Simulation summary

Ruddlesden-Popper barium orthoplumbate [I4/mmm], under 15 GPa pressure
functional: PBE
remark: without LO-TO splitting
top zone-centre optical mode: 689 cm^-1

Mn2FeCuSb2 [R3m]
functional: PBE
density of states within about 0.2 eV of the Fermi energy: 0.448 states/eV per atom
spin polarization around the Fermi energy: 97.59 %
largest on-site spin moment: 3.663 Bohr magnetons

As2BaZn2 [Pnma], under uniaxial strain of +3% in the [100] direction
functional: r2SCANh
calculated energy gap: 1.01 eV
experiment: unstrained As2BaZn2 (tetragonal ThCr2Si2-type (beta), I4/mmm): band gap 0.23 eV (ceramic, four-probe dc conductivity)

bronze-phase titania, under biaxial strain of -0.75% in the (100) plane
functional: PBEsol
cell length a: 12.25 angstrom
b-axis length: 3.706 angstrom
unit-cell parameter c: 6.488 angstrom
theoretical density: 3.759 g/cc
average nearest-neighbour interatomic distance: 1.847 angstrom
minimum first-shell distance around Ti: 1.764 angstrom
experiment: TiO2 (C2/m): a = 12.179, b = 3.741, c = 6.525 Å (powder, diffraction, on the paper's own axes); unstrained TiO2 (TiO2(B), monoclinic, C2/m): density 3.73 g/cm³